Computed values

crystal	symmetry	method	result	experimental value
Rb3P6N11	P4132	r²SCAN	average linear thermal expansion coefficient at 100 K 4.2 ppm/K; average linear thermal expansion coefficient at 200 K 5.3 ppm/K; average linear thermal expansion coefficient at 300 K 6.1 ppm/K; average linear thermal expansion coefficient at 400 K 6.7 ppm/K; average linear thermal expansion coefficient at 500 K 7.1 ppm/K; average linear thermal expansion coefficient at 700 K 7.7 ppm/K	-
tellurium trioxide	R$\bar{3}$c, rhombohedral	r²SCAN	average linear thermal expansion coefficient at 100 K 2.0 ppm/K; average linear thermal expansion coefficient at 200 K 5.6 ppm/K; average linear thermal expansion coefficient at 300 K 7.7 ppm/K; average linear thermal expansion coefficient at 400 K 8.7 ppm/K; average linear thermal expansion coefficient at 500 K 9.4 ppm/K; average linear thermal expansion coefficient at 700 K 10.0 ppm/K	-
ordered AlSb$_{0.5}$As$_{0.5}$	P$\bar{4}$m2, tetragonal	r2SCAN+rVV10	average linear thermal expansion coefficient at 1000 K 5.5 ppm/K; average linear thermal expansion coefficient at 1300 K 5.5 ppm/K	-
β-cobalt(II) sulfate	-	r2SCAN+U	average linear thermal expansion coefficient at 100 K 7.5 ppm/K; average linear thermal expansion coefficient at 200 K 11.0 ppm/K; average linear thermal expansion coefficient at 300 K 12.4 ppm/K; average linear thermal expansion coefficient at 400 K 13.1 ppm/K; average linear thermal expansion coefficient at 500 K 13.6 ppm/K; average linear thermal expansion coefficient at 700 K 14.1 ppm/K	-
hexagonal tungsten bronze-type aluminium fluoride	-	r²SCAN	average linear thermal expansion coefficient at 100 K 4.0 ppm/K; average linear thermal expansion coefficient at 200 K 8.4 ppm/K; average linear thermal expansion coefficient at 300 K 11.1 ppm/K; average linear thermal expansion coefficient at 400 K 12.5 ppm/K; average linear thermal expansion coefficient at 500 K 13.4 ppm/K; average linear thermal expansion coefficient at 700 K 14.2 ppm/K	-
La$_{3}$Te$_{4}$	I$\bar{4}$3d, cubic	r2SCAN+rVV10	average linear thermal expansion coefficient at 1000 K 16.7 ppm/K	-
Li2O	Fm-3m	r²SCAN	average linear thermal expansion coefficient at 100 K 4.7 ppm/K; average linear thermal expansion coefficient at 200 K 15.3 ppm/K; average linear thermal expansion coefficient at 300 K 21.0 ppm/K; average linear thermal expansion coefficient at 400 K 24.0 ppm/K; average linear thermal expansion coefficient at 500 K 26.0 ppm/K; average linear thermal expansion coefficient at 700 K 27.0 ppm/K	linear thermal expansion coefficient = 33.6 10⁻⁶/K (298 to 1273 K)
MgS	F-43m	r²SCAN	average linear thermal expansion coefficient at 100 K 0.2 ppm/K; average linear thermal expansion coefficient at 200 K 4.0 ppm/K; average linear thermal expansion coefficient at 300 K 5.5 ppm/K; average linear thermal expansion coefficient at 400 K 6.2 ppm/K; average linear thermal expansion coefficient at 500 K 6.6 ppm/K; average linear thermal expansion coefficient at 700 K 6.9 ppm/K	MgS (cubic, Fm-3m): linear thermal expansion coefficient = 14.6 10⁻⁶/K
manganese bismuth telluride	R$\bar{3}$m, rhombohedral	r2SCAN+rVV10	average linear thermal expansion coefficient at 1000 K 15.0 ppm/K	-
Zn5Se4S	R3m	r²SCAN	average linear thermal expansion coefficient at 100 K 3.6 ppm/K; average linear thermal expansion coefficient at 200 K 6.9 ppm/K; average linear thermal expansion coefficient at 300 K 7.8 ppm/K; average linear thermal expansion coefficient at 400 K 8.1 ppm/K; average linear thermal expansion coefficient at 500 K 8.3 ppm/K; average linear thermal expansion coefficient at 700 K 8.4 ppm/K	-
silver gallium telluride	I$\bar{4}$2d, tetragonal	r2SCAN+rVV10	average linear thermal expansion coefficient at 100 K 4.6 ppm/K; average linear thermal expansion coefficient at 200 K 6.8 ppm/K; average linear thermal expansion coefficient at 300 K 7.4 ppm/K; average linear thermal expansion coefficient at 400 K 7.6 ppm/K; average linear thermal expansion coefficient at 500 K 7.7 ppm/K; average linear thermal expansion coefficient at 700 K 7.8 ppm/K	linear thermal expansion coefficient = 4.2 10⁻⁶/K
chalcopyrite CuBS$_{2}$	-	r²SCAN	average linear thermal expansion coefficient at 1000 K 10.7 ppm/K; average linear thermal expansion coefficient at 1300 K 10.8 ppm/K	-
Ba3V2O3S4	P63	r²SCAN	average linear thermal expansion coefficient at 100 K 10.5 ppm/K; average linear thermal expansion coefficient at 200 K 13.8 ppm/K; average linear thermal expansion coefficient at 300 K 14.8 ppm/K; average linear thermal expansion coefficient at 400 K 15.2 ppm/K; average linear thermal expansion coefficient at 500 K 15.4 ppm/K; average linear thermal expansion coefficient at 700 K 15.6 ppm/K	-
ThCr2Si2-type SmIr$_{2}$Si$_{2}$	-	r²SCAN	average linear thermal expansion coefficient at 100 K 4.3 ppm/K; average linear thermal expansion coefficient at 200 K 6.3 ppm/K; average linear thermal expansion coefficient at 300 K 7.0 ppm/K; average linear thermal expansion coefficient at 400 K 7.3 ppm/K; average linear thermal expansion coefficient at 500 K 7.5 ppm/K; average linear thermal expansion coefficient at 700 K 7.6 ppm/K	-
CoNi$_{4}$	R$\bar{3}$m, rhombohedral	r²SCAN	average linear thermal expansion coefficient at 100 K 6.1 ppm/K; average linear thermal expansion coefficient at 200 K 10.2 ppm/K; average linear thermal expansion coefficient at 300 K 11.4 ppm/K; average linear thermal expansion coefficient at 400 K 11.8 ppm/K; average linear thermal expansion coefficient at 500 K 12.1 ppm/K; average linear thermal expansion coefficient at 700 K 12.4 ppm/K	-
ordered MoSe$_{1.5}$S$_{0.5}$	P3m1, trigonal	r2SCAN+rVV10	average linear thermal expansion coefficient at 100 K 5.2 ppm/K; average linear thermal expansion coefficient at 200 K 7.2 ppm/K; average linear thermal expansion coefficient at 300 K 7.9 ppm/K; average linear thermal expansion coefficient at 400 K 8.1 ppm/K; average linear thermal expansion coefficient at 500 K 8.3 ppm/K; average linear thermal expansion coefficient at 700 K 8.4 ppm/K	-
γ-GaSe	R3m	r2SCAN+rVV10	average linear thermal expansion coefficient at 100 K 6.7 ppm/K; average linear thermal expansion coefficient at 200 K 9.1 ppm/K; average linear thermal expansion coefficient at 300 K 9.8 ppm/K; average linear thermal expansion coefficient at 400 K 10.0 ppm/K; average linear thermal expansion coefficient at 500 K 10.1 ppm/K; average linear thermal expansion coefficient at 700 K 10.2 ppm/K	GaSe (phase not stated): linear thermal expansion coefficient = 10.8 10⁻⁶/K (single crystal, 300 K)
CoPt$_{3}$	Pm$\bar{3}$m, cubic	r²SCAN	average linear thermal expansion coefficient at 1000 K 10.0 ppm/K; average linear thermal expansion coefficient at 1300 K 10.0 ppm/K	-
ZnAlON	Pmc21	r²SCAN	average linear thermal expansion coefficient at 100 K 1.4 ppm/K; average linear thermal expansion coefficient at 200 K 3.5 ppm/K; average linear thermal expansion coefficient at 300 K 5.0 ppm/K; average linear thermal expansion coefficient at 400 K 5.9 ppm/K; average linear thermal expansion coefficient at 500 K 6.4 ppm/K; average linear thermal expansion coefficient at 700 K 7.0 ppm/K	-
ordered Ge$_{0.75}$Si$_{0.25}$	P$\bar{4}$m2, tetragonal	r²SCAN	average linear thermal expansion coefficient at 1000 K 6.3 ppm/K; average linear thermal expansion coefficient at 1300 K 6.4 ppm/K	-
rock salt hafnium nitride	Fm$\bar{3}$m, cubic	r²SCAN	average linear thermal expansion coefficient at 1000 K 8.4 ppm/K; average linear thermal expansion coefficient at 1300 K 8.5 ppm/K	-
TiSn$_{3}$O$_{8}$	Immm, orthorhombic	r²SCAN	average linear thermal expansion coefficient at 1000 K 6.2 ppm/K; average linear thermal expansion coefficient at 1300 K 6.3 ppm/K	-
lanthanum oxyorthosilicate	C2/c, monoclinic	r²SCAN	average linear thermal expansion coefficient at 1000 K 9.4 ppm/K; average linear thermal expansion coefficient at 1300 K 9.5 ppm/K	-
6H-silicon carbide	P6$_{3}$mc, hexagonal	r²SCAN	average linear thermal expansion coefficient at 100 K 0.2 ppm/K; average linear thermal expansion coefficient at 200 K 1.2 ppm/K; average linear thermal expansion coefficient at 300 K 2.5 ppm/K; average linear thermal expansion coefficient at 400 K 3.4 ppm/K; average linear thermal expansion coefficient at 500 K 4.0 ppm/K; average linear thermal expansion coefficient at 700 K 4.7 ppm/K	linear thermal expansion coefficient = 4.8 10⁻⁶/K (6H)
orthorhombic MnAl$_{6}$	-	r²SCAN	average linear thermal expansion coefficient at 100 K 7.8 ppm/K; average linear thermal expansion coefficient at 200 K 14.0 ppm/K; average linear thermal expansion coefficient at 300 K 16.1 ppm/K; average linear thermal expansion coefficient at 400 K 16.9 ppm/K; average linear thermal expansion coefficient at 500 K 17.4 ppm/K; average linear thermal expansion coefficient at 700 K 17.8 ppm/K	-
chalcopyrite AgGaSe2	I-42d	r²SCAN	average linear thermal expansion coefficient at 100 K 3.5 ppm/K; average linear thermal expansion coefficient at 200 K 6.2 ppm/K; average linear thermal expansion coefficient at 300 K 6.9 ppm/K; average linear thermal expansion coefficient at 400 K 7.2 ppm/K; average linear thermal expansion coefficient at 500 K 7.3 ppm/K; average linear thermal expansion coefficient at 700 K 7.5 ppm/K	linear thermal expansion coefficient = 7.1 10⁻⁶/K (300 K)
Ga$_{2}$GeSe	I$\bar{4}$2d, tetragonal	r²SCAN	average linear thermal expansion coefficient at 100 K 5.1 ppm/K; average linear thermal expansion coefficient at 200 K 8.1 ppm/K; average linear thermal expansion coefficient at 300 K 8.9 ppm/K; average linear thermal expansion coefficient at 400 K 9.2 ppm/K; average linear thermal expansion coefficient at 500 K 9.3 ppm/K; average linear thermal expansion coefficient at 700 K 9.5 ppm/K	-
A15 trimolybdenum silicide	Pm$\bar{3}$n, cubic	r²SCAN	average linear thermal expansion coefficient at 1000 K 6.5 ppm/K; average linear thermal expansion coefficient at 1300 K 6.6 ppm/K	-
Y$_{3}$Pd$_{2}$Si$_{3}$	Cmcm, orthorhombic	r²SCAN	average linear thermal expansion coefficient at 1000 K 13.0 ppm/K	-
chalcopyrite copper gallium sulfide	I$\bar{4}$2d, tetragonal	r²SCAN	average linear thermal expansion coefficient at 100 K 4.2 ppm/K; average linear thermal expansion coefficient at 200 K 8.0 ppm/K; average linear thermal expansion coefficient at 300 K 9.4 ppm/K; average linear thermal expansion coefficient at 400 K 10.0 ppm/K; average linear thermal expansion coefficient at 500 K 10.2 ppm/K; average linear thermal expansion coefficient at 700 K 10.5 ppm/K	linear thermal expansion coefficient = 8.83 10⁻⁶/K (295 K, quoted from Yamamoto et al. 1979)
ordered Sn$_{0.75}$Ge$_{0.25}$O$_{2}$	Immm, orthorhombic	r²SCAN	average linear thermal expansion coefficient at 100 K 1.2 ppm/K; average linear thermal expansion coefficient at 200 K 3.1 ppm/K; average linear thermal expansion coefficient at 300 K 4.4 ppm/K; average linear thermal expansion coefficient at 400 K 5.2 ppm/K; average linear thermal expansion coefficient at 500 K 5.6 ppm/K; average linear thermal expansion coefficient at 700 K 6.1 ppm/K	-
Cu4SiP8	I41/a	r²SCAN	average linear thermal expansion coefficient at 100 K 7.5 ppm/K; average linear thermal expansion coefficient at 200 K 10.7 ppm/K; average linear thermal expansion coefficient at 300 K 12.0 ppm/K; average linear thermal expansion coefficient at 400 K 12.6 ppm/K; average linear thermal expansion coefficient at 500 K 12.9 ppm/K; average linear thermal expansion coefficient at 700 K 13.1 ppm/K	-